{"formula": "ZnCoLa", "sg": "P-6m2, No. 187", "xc": "WC", "volume [Å³ per atom]": 19.8}
{"formula": "ZrSSe", "sg": "P2_1/m, No. 11", "case": "+0.75% (100) biaxial strain", "xc": "GW (G0W0@PBE)", "calculated band gap [eV]": 1.45, "experiment": "ZrSSe (P-3m1): band gap 1.46 eV (single crystal, n-type, approximate)"}
{"formula": "Ba2Ca2InGa3Al4", "sg": "I4mm", "xc": "PBEsol", "volume [Å³ per atom]": 25.4}
{"formula": "Sc2Y2O", "sg": "P4/mmm, No. 123", "xc": "PBEsol", "calculated band gap [eV]": 0.00}
{"formula": "TaSi3C4", "sg": "P3m1", "xc": "GFN1-xTB (tight binding)", "volume [Å³ per atom]": 11.9}
{"formula": "BiCdMgK3O6", "sg": "C2, No. 5", "xc": "PBEsol", "lowest optical phonon at the zone centre (negative if imaginary) [cm⁻¹]": 92.88}
{"formula": "AlN", "sg": "F-43m", "case": "at 16 GPa", "xc": "HSE06+BSE", "refractive index at 589 nm with excitons": 2.232, "experiment": "AlN (phase not stated) at ambient pressure: refractive index 2.2 (visible light)"}
{"formula": "In2Zn2YLa", "sg": "P-3m1, No. 164", "xc": "PET-OMAD-S (machine-learned potential)", "shear modulus (Hill average) [GPa]": 37.18, "Young's modulus (Hill average) [GPa]": 93.02, "elastic constant C11 [GPa]": 128.5, "elastic constant C12 [GPa]": 42.19, "elastic constant C13 [GPa]": 38.01, "elastic constant C33 [GPa]": 81.42}
{"formula": "KCsSe", "sg": "P4/nmm, No. 129", "xc": "PBEsol", "lowest optical phonon at the zone centre (negative if imaginary) [cm⁻¹]": 39.49, "mean electronic relative permittivity": 3.917, "mean lattice thermal conductivity at 300 K [W/(m K)]": 0.639, "lattice thermal conductivity across the c axis at 300 K [W/(m K)]": 0.667, "lattice thermal conductivity along the c axis at 300 K [W/(m K)]": 0.584, "mean lattice thermal conductivity at 300 K with a single isotope of each element [W/(m K)]": 0.642}
{"formula": "WMo3Se12", "sg": "P-1, No. 2", "xc": "HLE17", "density of states within about 0.4 eV of the Fermi level [states/eV per atom]": 0.522}
{"formula": "InS", "sg": "P-6m2, No. 187", "xc": "PET-OMAD-S+D3(BJ) (machine-learned potential)", "formation energy [eV per atom]": -0.59, "experiment": "InS (Pnnm): formation enthalpy -0.716 eV/atom (298 K)"}
{"formula": "γ-FeSi2", "case": "ε_biax = +3.6% in the (001) plane, all other strains zero", "xc": "PET-OMat-S (machine-learned potential)", "lowest optical phonon at the zone centre (negative if imaginary) [cm⁻¹]": 248.5}
{"formula": "ZnCd3Se4", "sg": "P-4m2, No. 115", "xc": "Stillinger-Weber (force field)", "remark": "without LO-TO splitting", "highest zone-center phonon frequency [cm⁻¹]": 306}
{"formula": "Sc2TeSe3", "sg": "P1", "case": "-4.5% biaxial strain in the (010) plane, other dimensions held", "xc": "r2SCANh", "calculated band gap [eV]": 0.72}
{"formula": "RhClIBr", "sg": "C2, No. 5", "xc": "r2SCAN+D3(BJ)", "hole mass (harmonic mean over directions) [m_e]": 2.614, "highest zone-centre vibration of the computed cell [cm⁻¹]": 290.8, "energy of mixing from RhClI2 and RhClBr2 in the C2/m structure [meV/atom]": 6.121}
{"formula": "LaRb3Cl6", "sg": "R-3, No. 148", "xc": "SevenNet-0 (machine-learned potential)", "bulk modulus [GPa]": 16}
{"formula": "MoCrSi4C6", "sg": "P3m1, No. 156", "xc": "r2SCAN+SOC", "density of states within about 0.4 eV of the Fermi level [states/eV per atom]": 0.199, "largest spin moment on one atom [μB]": 2.221, "largest orbital moment on one atom, in size [μB]": 0.018}
{"formula": "FeGaLa2O6", "sg": "R-3, No. 148", "xc": "PBEsol+SOC", "remark": "not the ground state; doubtful: the gap is so narrow that the bands may be inverted", "mean electron effective mass [electron masses]": 3.32}
{"formula": "CuBiSeO", "sg": "P4/nmm, No. 129", "case": "at a pressure of 12 GPa", "xc": "PBEsol", "remark": "without LO-TO splitting", "highest zone-center phonon frequency [cm⁻¹]": 463}
{"formula": "ScHfS", "sg": "P4/nmm", "xc": "PBEsol", "lowest optical phonon at the zone centre (negative if imaginary) [cm⁻¹]": 77.18}
{"formula": "CuBaO4", "sg": "P-1, No. 2", "xc": "r2SCAN", "formation energy [eV per atom]": -1.27}
{"formula": "CuIrTi", "sg": "Cmcm, No. 63", "xc": "r2SCAN", "lowest optical phonon at the zone centre (negative if imaginary) [cm⁻¹]": 18.75}
{"formula": "Pb2Sb2O7", "sg": "Imma, No. 74", "xc": "r2SCAN", "volume [Å³ per atom]": 14.0, "experiment": "Pb2Sb2O7 (Fd-3m): volume 12.78 Å³/atom (diffraction)"}
{"formula": "Ru2HfP2", "sg": "I4/mmm, No. 139", "xc": "PBEsol", "formation energy [eV per atom]": -0.86}